{"formula": "cubic AlAs", "case": "-0.5% (001) biaxial strain", "expt.": "unstrained AlAs (zinc blende, F-43m): smallest direct gap = 2.9 eV (photoresponse of surface barrier contact)", "xc": "WC", "calculated smallest direct gap [eV]": 1.886}
{"formula": "VK2O3", "sg": "Cmcm", "xc": "DFT-r2SCAN", "largest spin moment on one atom [μB]": 1.030}
{"formula": "MnS", "sg": "Cmc21", "case": "under uniaxial strain of -0.5% in the [001] direction", "expt.": "unstrained MnS (α, Fm-3m): ordered moment = 5 μB (for Mn, low temperature, neutron diffraction)", "xc": "DFT-PBEsol", "largest spin moment on one atom [μB]": 3.875, "energy relative to the unstrained cell [meV/atom]": 0.097, "uniaxial stress, positive in tension [GPa]": -0.318}
{"formula": "VMoS4", "sg": "P-6m2", "case": "+1% biaxial (0001) strain at constant perpendicular cell length", "xc": "PBE+D3(BJ)", "mean distance to the nearest neighbour [Å]": 2.380, "shortest distance from Mo to its first shell of neighbours [Å]": 2.404, "longest distance from Mo to its first shell of neighbours [Å]": 2.404}
{"formula": "B1 TiC", "case": "under uniaxial strain of -2% in the [001] direction", "xc": "DFT-PBE", "remark": "without LO-TO splitting", "top optical phonon [cm-1]": 569}
{"formula": "Ag5NiSn2", "sg": "Pmm2", "xc": "WC", "remark": "doubtful: it includes the strain energy of another functional's geometry", "energy of formation [eV/atom]": 0.0}
{"formula": "rock salt SiC", "sg": "Fm-3m", "expt.": "SiC (phase not stated): shear modulus = 168 GPa (298 K); SiC (α, P63mc): Young's modulus = 414 GPa (ceramic)", "xc": "DFT-PBE", "density of states within about 0.2 eV of the Fermi level [states/eV per atom]": 0.158, "mean Fermi velocity [10⁵ m/s]": 5.076, "shear modulus (Hill average) [GPa]": 195.4, "Young's modulus (Hill average) [GPa]": 462.5, "energy relative to the P63mc structure [meV/atom]": 741.1}
{"formula": "ordered Sn0.5Si0.5O2", "sg": "Cmmm", "case": "+1% (001) biaxial strain", "xc": "GW (G0W0 from PBE)", "calculated band gap [eV]": 3.9}